When CsLiCdSe₂ (Cm, monoclinic) is calculated with PET-MAD-S 1.6 (machine-learned potential), the formation energy is -1.23 eV/atom. When TiAg (Pm3̄m, cubic) is calculated with PET-OMat-S (machine-learned potential), the formation energy is 0.13 eV/atom. Experiment gives TiAg (P4/nmm) a formation enthalpy of -3.199 kJ/mol (powder, direct synthesis calorimetry). When TiAg3 (P4/nmm) is calculated with HSE06 (remark: doubtful: it includes the strain energy of another functional's geometry), the formation energy is -0.02 eV/atom. We ran HSE06 on RbSiTe₂ (I4/mcm, tetragonal) (remark: doubtful: it includes the strain energy of another functional's geometry) and found that its formation energy is -0.41 eV/atom. We ran PBEsol on SrHfS3 (Cmcm) and found that its formation energy is -1.83 eV/atom. When Sn2S3 (R-3m) is calculated with MS-B86bl (remark: doubtful: it includes the strain energy of another functional's geometry), the formation energy is -0.27 eV/atom. When Sn2S3 (Pnma) is measured, the formation enthalpy is -0.54639 eV/atom (298 K). When ordered InSe₁.₂₅S₀.₇₅ (Cm, monoclinic) (Cm chemical order, 44% hetero-pairs) is calculated with LDA (remark: doubtful: it includes the strain energy of another functional's geometry), the formation energy is -0.44 eV/atom. We ran r2SCAN+D3(BJ) on C₁₈H₄Cl₄Sb₄S₄ (P1̄, triclinic) and found that its formation energy is 0.19 eV/atom.